Calculated properties

| crystal | space group | system | theory | volume per atom [Å³/atom] | measured |
|---|---|---|---|---|---|
| monoclinic ZrPbO3 | P21/m, no. 11 | - | PET-MAD-S 1.6+D3(BJ) (machine-learned potential) | 13.7 | ZrPbO3 (Pbam): volume 14.27 Å³/atom (100 K, diffraction) |
| orthorhombic CH3SiNO | Pnma, no. 62 | - | r2SCAN+rVV10 | 12.0 | - |
| trigonal WTiS2Se2 | P-3m1, no. 164 | - | r2SCAN+D3(BJ)-ATM | 20.1 | - |
| gamma′-AlNi3 | Pm-3m, no. 221 | +1% biaxial strain in the (001) plane | PET-OMat-S (machine-learned potential) | 11.3 | - |